compound; space group; case; method; remark; result; measured
HfPt4S4Se6; Cm; two-dimensional structure, 1 layer thick; rVV10; -; mean electron effective mass 0.53 electron masses; -
intermetallic PdAu5In2; Pbam; -; r2SCAN meta-GGA; -; "lattice constant a 6.010 Å; lattice constant b 11.63 Å; lattice constant c 4.112 Å"; -
Zr2C (zirconium carbide); P-3m1; -; mBEEF; -; density of states within about 0.4 eV of the Fermi level 0.743 states/eV per atom; -
intermetallic RhNi5Cu6 (001); P2/m; 6.1-Å-thick slab; DFT (PBEsol); -; net magnetic moment 0.21 μB per atom; -
ZrCuSi2 (zirconium copper silicide); P4/nmm; -; MACE-MPA-0 (machine-learned potential); -; volume 15.5 Å³ per atom; -
Ir4PtAl5; P4/mmm; (110) surface, 6.2 Å film; DFT-LDA; -; work function 5.08 eV; -
AlB2 (aluminum boride); P6/mmm; F replacing B (F_B), 1 out of 36; r2SCAN meta-GGA; doubtful; substitution energy 1.07 eV; -
BaSr2O3 (barium strontium oxide); Immm; -; DFT (PBEsol); -; "shear modulus (Hill average) 49.33 GPa; Young's modulus (Hill average) 124.4 GPa; Poisson's ratio (Hill average) 0.261; longitudinal speed of sound in a polycrystal 5.258 km/s; transverse speed of sound in a polycrystal 2.991 km/s"; -
La2ScGe2 (lanthanum scandium germanide); P4/mbm; (100)-oriented surface, 11.2-Å-thick slab; BEEF-vdW; -; work function 2.80 eV; -
2H-WTe2; -; Ru replacing W (Ru_W), 1 out of 8; DD-RSH-CAM; -; "calculated widest gap near the Fermi level 0.606 eV; calculated gap between filled and empty levels 0.606 eV"; WTe2 (1T', 6-layer polytype): band gap = 0.06 eV (quantum spin Hall monolayer on bilayer graphene/6H-SiC, ARPES)
CaAu2AgAl2; P-3m1; -; DFT (PBEsol); -; volume 19.1 Å³ per atom; -
HfNb2Ir9; P-3m1; -; DFT-LDA; -; density of states within about 0.4 eV of the Fermi level 0.481 states/eV per atom; -
HfCuGe2 (hafnium copper germanide); P4/nmm; Ti replacing Hf (Ti_Hf), 1 out of 8; PET-OMat-S (machine-learned potential); -; substitution energy 0.35 eV; -
SrIrZn2; R3m; -; vdW-DF-C09; doubtful; density of states within about 0.4 eV of the Fermi level 0.445 states/eV per atom; -
Sc3PdAl3Si2 (scandium palladium aluminum silicide); P-62m; (10-10)-oriented surface, 22.8-Å-thick slab; HSE06 hybrid DFT; -; calculated band gap 0.00 eV; -
ScCuOS (11-20); R-3m; 9.0-Å-thick slab; BEEF-vdW; -; calculated band gap 1.11 eV; -
intermetallic Cs3Rb3Bi2 (11-20); P3m1; 6.4-Å-thick slab; HSE06 hybrid DFT; -; ionization potential 1.97 eV; -
intermetallic Ti8MoRh23; P4/mmm; -; r2SCAN meta-GGA; -; density of states within about 0.4 eV of the Fermi level 0.782 states/eV per atom; -
TiS3 (titanium sulfide); Cmcm; two-dimensional structure, 2 monolayers; PBEsol+DMFT; -; calculated band gap 0.33 eV; TiS3 (P21/m): optical gap = 1.07 eV (at an unstated temperature, from the photocurrent's spectrum, on interconnected ribbons)
TaNbMoS5Se; P1; -; DFT-LDA; -; calculated band gap 0.00 eV; -
intermetallic Ti2AgAuZn4; P4/mmm; -; r2SCAN meta-GGA; -; density of states within about 0.4 eV of the Fermi level 0.835 states/eV per atom; -
intermetallic Au2CuZn4 (0001); R-3m; 20.4-Å-thick slab; OFR2; doubtful; work function 4.21 eV; -
intermetallic MgLaGa2Al; I-4m2; neutral Ga vacancy defect (Vac_Ga), relative to the pure elements, supercell of 25 atoms; r2SCAN meta-GGA; -; formation energy 1.04 eV; -
SrCaCo4Ga2B2; C2; -; HSE06 hybrid DFT; doubtful: it includes the strain energy of another functional's geometry; formation energy 0.10 eV per atom; -
Rb2CdO2 (rubidium cadmium oxide); Pbcn; (001)-oriented surface, 9.4-Å-thick slab; PBEsol+D3; doubtful: it includes the strain energy of another functional's geometry; surface energy 0.65 J/m²; -
YbMn2Ge2 (ytterbium manganese germanide); I4/mmm; -; DFT (PBEsol); -; calculated band gap 0.00 eV; -
CuGeAsSe (11-20); R3m; 7.9-Å-thick slab; r2SCAN meta-GGA; -; electron affinity 4.76 eV; -
intermetallic PtAuAg2 (11-20); R-3m; 7.0-Å-thick slab; optB88-vdW; doubtful: it includes the strain energy of another functional's geometry; surface energy 1.52 J/m²; -
CsK3Li2Sb2; Pm; -; HSE06 hybrid DFT; -; "mean distance from K to its 13 nearest neighbours 3.962 Å; mean distance from Cs to its 13 nearest neighbours 3.964 Å"; -
Sn4GeS4Se6; Cm; sheet, 1 layer; r2SCAN+D3(BJ); -; ionization potential 6.36 eV; -
CeTeCl; -; (001) film, about 8 Å thick, with O for the outermost Te; HSE06 hybrid DFT; -; net magnetic moment 0.33 μB per atom; -
BaGeO3; P212121; -; MS2; doubtful: it includes the strain energy of another functional's geometry; formation energy -2.40 eV per atom; -